Simulation summary

1. rock-salt LaSe (space group Fm-3m): GGA-PBEsol cell volume per atom 27.3 A^3/atom [expt.: volume 27.65 Å³/atom (diffraction)]
2. MoReS4 (space group Pm): r2SCAN+D3(BJ) N(E) within ~0.2 eV of EF 0.498 states/eV per atom
3. W3MoO12 (space group Pmm2), +3% uniaxial strain along [001], other dimensions held: GGA-PBEsol E_strained − E_unstrained 5.589 meV per atom, longitudinal stress in uniaxial tension (+) or compression (−) 4.154 GPa
4. orthorhombic ordered PbZr₀.₅Ti₀.₅O₃ (space group Pmm2, No. 25): SCAN (remark: doubtful: it includes the strain energy of another functional's geometry) heat of formation -2.69 eV per atom
5. trigonal selenium, uniaxial strain ε = -4.5% along [1-100]: PET-OMAD-S+D3(BJ) (machine-learned potential) E_strained − E_unstrained 5.193 meV per atom, longitudinal stress in uniaxial tension (+) or compression (−) -1.577 GPa
6. Zr4Cu4HgGe (space group Cmmm), -1% biaxial strain in the (010) plane: GGA-PBEsol N(E) within ~0.2 eV of EF 0.744 states/eV per atom, E_strained − E_unstrained 2.114 meV per atom, average in-plane stress (σxx + σyy)/2 (tensile > 0) -2.043 GPa
7. VAl (space group P-6m2), on the lattice of TiAl: LAK N(E) within ~0.2 eV of EF 0.714 states/eV per atom, ⟨vF⟩ 3.282 10⁵ m/s
8. rhombohedral ordered GaP₀.₂As₀.₈ (space group R3m, No. 160), +1% biaxial strain parallel to (0001): GFN1-xTB (tight binding) E_strained − E_unstrained 1.719 meV per atom, average in-plane stress (σxx + σyy)/2 (tensile > 0) 1.166 GPa
9. 2H-Si₀.₅Ge₀.₅, +2.4% biaxial strain parallel to (10-10): GGA-PBEsol cell volume per atom 22.2 A^3/atom
10. monoclinic Ni₂Cu₃Al (space group Pm, No. 6), +2.4% biaxial strain parallel to (001): GGA-PBE unit-cell edge length a 4.469 angstrom, unit-cell parameter b 2.689 angstrom, unit-cell parameter c 12.39 angstrom, mass density 7.473 g cm⁻³, average nearest-neighbor distance ⟨dNN⟩ 2.511 angstrom, d_min(Ni–first shell) 2.447 angstrom
11. β-AgI (space group P63mc): GGA-PBE cell volume per atom 36.4 A^3/atom [expt.: volume 34.03 Å³/atom (diffraction)]
12. PbCdSeTe (space group R3m), +1.6% uniaxial strain along [0001], other dimensions held: GGA-PBEsol E_strained − E_unstrained 1.642 meV per atom, longitudinal stress in uniaxial tension (+) or compression (−) 1.182 GPa
13. In3P2Sb (space group P3m1): PET-OMAD-S (machine-learned potential) c44 23.19 GPa, polycrystalline Poisson's ratio ν (Hill average) 0.302, Vickers hardness (empirical model) 3.690 GPa, isotropic aggregate VP 4.079 km/s, polycrystalline transverse sound velocity 2.172 km/s, elastic Debye temperature θD 237.3 K
14. tetragonal SnZnSe₂ (space group P4/mmm, No. 123), fixed SnZnTe₂ cell: GGA-PBEsol N(E) within ~0.2 eV of EF 0.526 states/eV per atom, ⟨vF⟩ 5.409 10⁵ m/s
15. indium monofluoride (InF), two-dimensional crystal: GGA-PBEsol hole effective mass (harmonic mean over directions) 0.719 mₑ
16. cubic erbium metal (Er) (space group Fm-3m, No. 225): LAK (remark: doubtful) cell volume per atom 33.9 A^3/atom [expt.: Er (P63/mmc): volume 30.50 Å³/atom (43 K, diffraction)]
17. monoclinic ordered Sn₀.₂₅Ge₀.₂₅Si₀.₅O₂ (space group C2, No. 5): GGA-PBE cell volume per atom 16.2 A^3/atom
18. tetragonal Rb₅Cd₂As₃ (space group I4/mmm, No. 139): r²SCAN calculated Eg 0.00 eV
19. Ba2MnCrO6 (space group P4/mmm): revPBE (remark: doubtful: it includes the strain energy of another functional's geometry) heat of formation -2.28 eV per atom
20. tetragonal ordered EuS₀.₅Te₀.₅ (space group P4/mmm, No. 123): GGA-PBEsol cell volume per atom 28.2 A^3/atom
21. orthorhombic ordered InP₀.₄As₀.₆ (space group Imm2, No. 44), -1% biaxial strain parallel to (010): GGA-PBE E_strained − E_unstrained 1.879 meV per atom, average in-plane stress (σxx + σyy)/2 (tensile > 0) -1.071 GPa
22. hexagonal tungsten mononitride (WN) (space group P6₃mc, No. 186): MACE-MPA-0 (machine-learned potential) lowest zone-center optical phonon frequency (negative if imaginary) 75.83 cm^-1
23. trigonal ordered CdS₀.₇₅Se₀.₂₅ (space group P3m1, No. 156): r2SCAN+SOC calculated Eg (direct) 1.169 eV
24. monoclinic Tl₂N₂O₃S₃ (space group Pm, No. 6): revPBE heat of formation -0.19 eV per atom
25. monoclinic NbWMo₂ (space group Pm, No. 6): PET-OMAD-S (machine-learned potential) cell volume per atom 15.9 A^3/atom
26. alpha-cesium chloride (space group Pm-3m, No. 221), -0.75% biaxial strain parallel to (110): PET-OMAD-S+D3(BJ) (machine-learned potential) cell volume per atom 31.2 A^3/atom [expt.: unstrained CsCl (Pm-3m): volume 35.04 Å³/atom (diffraction)]
27. monoclinic ordered Ge₀.₂Si₀.₈C (space group Cm, No. 8): r²SCAN cell volume per atom 11.0 A^3/atom
28. monoclinic ordered Sn₁.₅Ge₀.₅SiN₄ (space group Pm, No. 6): SevenNet-0 (machine-learned potential) cell volume per atom 14.2 A^3/atom
29. orthorhombic ordered Sn₀.₅Ge₀.₅ (space group Fmmm, No. 69): MACE-MPA-0 (machine-learned potential) cell volume per atom 23.9 A^3/atom
30. fcc elemental silver: GGA-PBE cell volume per atom 17.8 A^3/atom [expt.: volume 17.06 Å³/atom (diffraction)]
31. orthorhombic ordered Hf₀.₇₅Zr₀.₂₅O₂ (space group Pmm2, No. 25), +1.6% biaxial strain parallel to (100): GGA-PBEsol cell volume per atom 11.1 A^3/atom
32. monoclinic In₄PO₄I (space group C2/m, No. 12), uniaxial strain ε = +3% along [100]: r²SCAN first-shell P bond distance (max.) 2.668 angstrom, mean transverse strain ε_trans -0.929 %